Computed values

Compound	Symmetry	measured	Method	Remark	Cell volume per atom [Å3/atom]
CGeSi4	Imm2	-	PBEsol	-	16.7
In₅GaSe₆ (indium gallium selenide)	Cm	-	PET-OMAD-S+D3(BJ) (machine-learned potential)	-	26.6
Bi2Te3	R-3m	volume = 33.95 Å³/atom (diffraction)	PBE+D3(BJ)	-	33.7
HfTiH₂ (hafnium titanium hydride)	Pm	-	PBE	-	11.3
Hg₂Mg₂STe₃	Pmm2	-	PBEsol	-	31.2
Cd2HgSeTe2	Imm2	-	PET-MAD-S 1.6 (machine-learned potential)	-	33.2
AlTaO₄ (aluminum tantalum oxide)	P2/c	AlTaO4 (C2/m): volume = 11.73 Å³/atom (diffraction)	CHGNet 0.3.0+D3(BJ) (machine-learned potential)	-	10.1
CuSbPCl	P3m1	-	SevenNet-0+D3(BJ) (machine-learned potential)	doubtful: it relaxed to a cell whose proportions differ from the given one's by over 8%	19.5